Computed values

We ran DFT-HSE06 on ZrNbCGe (space group P-3m1, no. 164) and found that its mean atomic volume is 15.2 Å³/atom.

When LiSr2AgO4 (space group P4/mmm) (+3% uniaxial strain along [001]) is calculated with DFT-PBEsol, the mean atomic volume is 14.0 Å³/atom.

We ran r2SCAN+D3(BJ) on Sc₆WO₁₂ (space group R-3, no. 148) and found that its mean atomic volume is 11.2 Å³/atom. In experiments on it, the volume is 11.64 Å³/atom (diffraction).

We ran HSE12 on SrGa₂S₂Se₂ (space group Cccm, no. 66) and found that its mean atomic volume is 25.6 Å³/atom.

When Pd₃Te₂ (space group R32, no. 155) is calculated with TM, the mean atomic volume is 20.8 Å³/atom.

We ran DFT-r2SCAN on Ti₂TaPd₃Ge₃ (space group Amm2, no. 38) and found that its mean atomic volume is 15.6 Å³/atom.

We ran PET-MAD-S 1.6 (machine-learned potential) on BaCu₂GaGe (space group I-4m2, no. 119) and found that its mean atomic volume is 20.6 Å³/atom.

When LuCuSe₂ (space group C2/m, no. 12) is calculated with DFT (LDA), the mean atomic volume is 20.5 Å³/atom.